Computed values

crystal; space group; theory; remark; E_form [eV atom⁻¹]; experiment
Y3PdZn2; P-3m1; HSE06 hybrid DFT; -; -0.61; -
HfInSn; Cmcm, orthorhombic; mBEEF; doubtful: it includes the strain energy of another functional's geometry; -0.26; -
beta-CuAlO2; -; MACE-MPA-0 (machine-learned potential); -; -2.02; -
Y6Ge2Te3Se; C2; HSE06 hybrid DFT; -; -1.57; -
scheelite-type CaMoO4; -; DFT-LDA; -; -2.87; formation enthalpy = -1546 kJ/mol, or -2.671 eV/atom (298 K, Kubaschewski's thermochemical tables)
Ga2Al2Te3S3; Cm, monoclinic; DFT-LDA; -; -0.62; -
NbAlC; P4/nmm, tetragonal; r2SCAN meta-GGA; -; -0.31; -
KNaCd2BiAs; Imm2, orthorhombic; r2SCAN meta-GGA; -; -0.42; -